[r2SCAN] InZnSiN3 (space group Cc): lattice parameter a = 9.749 Å, unit-cell parameter b = 5.640 Å, unit-cell parameter c = 5.171 Å, density = 5.848 g cm⁻³, average distance from each atom to its closest neighbor = 1.847 Å, ∠(a, c) of the conventional cell = 90.08 degrees
[PBE+D3(BJ)] InTe, sheet, two layers, parallel, Te over a hollow (remark: doubtful): ionization potential (IP) = 5.0 eV
[PBEsol+D3] BiSbSe2Te, 2D sheet (remark: doubtful: it includes the strain energy of another functional's geometry): formation enthalpy = -0.1 eV atom⁻¹
[PBE+D3(BJ)] Ta2W2Se7S (space group #8), 1/1 superlattice: formation enthalpy = -0.7 eV atom⁻¹
[LDA] AlAg (space group #123), 1/1 superlattice: near-Fermi-level density of states (DOS, window half-width ≈ 0.4 eV) = 0.373 states/eV per atom, direction-averaged ω_p = 8.557 eV, ħω_p,ab = 8.584 eV, ħω_p,c = 8.505 eV, ρ_0λ averaged over transport directions = 8.114 10⁻¹⁶ Ω m², in-plane ρλ product = 7.893 10⁻¹⁶ Ω m²
[PBE] TaNbO4F2 (space group #51), 2/2 superlattice (remark: doubtful): hole effective mass (harmonic mean over directions) = 1.684 m0
[r2SCAN] Rb2Li2SeS (space group Pmm2), 3 + 3 superlattice: density = 3.272 g cm⁻³, average distance from each atom to its closest neighbor = 2.821 Å, lattice parameter a = 4.505 Å, unit-cell parameter b = 13.52 Å, unit-cell parameter c = 7.394 Å, mean Se–neighbor distance (4 nearest neighbors) = 2.656 Å
[r2SCAN] MgCdSi2As2P2 (space group #5), 1/1 superlattice: formation enthalpy = -0.4 eV atom⁻¹
[SCAN] CoPtGeSi (space group #99): mean atomic volume = 13 Å3/atom
[PBEsol] Ta2NbN3 (space group P-62m): computed band gap = 0.0 eV
[mBJ] A-type Y2O3 (space group P-3m1): average electron effective mass = 0.92 m0
[rSCAN] ordered Ba0.5Sr0.5O2 (space group #123), 1/1 superlattice: average electron effective mass = 0.57 m0
[r2SCAN] SrBaHfZrO6 (space group #99), 1/1 superlattice: mean atomic volume = 14 Å3/atom
[r2SCAN+D3(BJ)] GaSe, 2D sheet, 2L, θ = 180°, Se-over-hollow registry: ionization potential (IP) = 5.7 eV
[SCAN] Bi2S3, sheet, two layers, parallel, S over S: computed band gap = 1.2 eV
[PBEsol] CoCl2, sheet, two layers, parallel, Cl over Cl: net spin moment = 1.0 μB per atom
[optB88-vdW] HfZr2MoC4 (space group #8): computed band gap = 0.0 eV
[PW91] hexagonal close-packed Os: mean atomic volume = 14 Å3/atom; vs experiment: volume = 13.98 Å³/atom (diffraction)
[HSE06] GeBrI, 2D sheet, two monolayers stacked with a 180° twist, iodine above germanium (remark: doubtful): ionization potential (IP) = 6.9 eV
[LDA] Ni6GaGe (space group P4/mmm), 1 + 1 superlattice (remark: doubtful): near-Fermi-level density of states (DOS, window half-width ≈ 0.4 eV) = 0.795 states/eV per atom
[r2SCAN] YTaGe2 (space group #26): formation enthalpy = -0.4 eV atom⁻¹
[PET-OMAD-S (machine-learned potential)] TaVNb2As2P2 (space group #25), 1/1 superlattice: modulus of rigidity (Hill average) = 93.73 GPa, VRH-averaged elastic modulus E = 237.9 GPa
[PBE+D3(BJ)] ZrTiSe2S2 (space group P-3m1), 2 + 2 superlattice: near-Fermi-level density of states (DOS, window half-width ≈ 0.4 eV) = 0.204 states/eV per atom, modulus of rigidity (Hill average) = 28.65 GPa, VRH-averaged elastic modulus E = 68.88 GPa, single-crystal elastic constant C11 = 122.2 GPa, single-crystal elastic constant C12 = 24.15 GPa, single-crystal elastic constant C13 = 10.15 GPa
[PBE+D3] ordered GaTe0.5Se0.5, 2D sheet, parallel-stacked bilayer with Se in the hollow position (remark: doubtful): ionization potential (IP) = 4.7 eV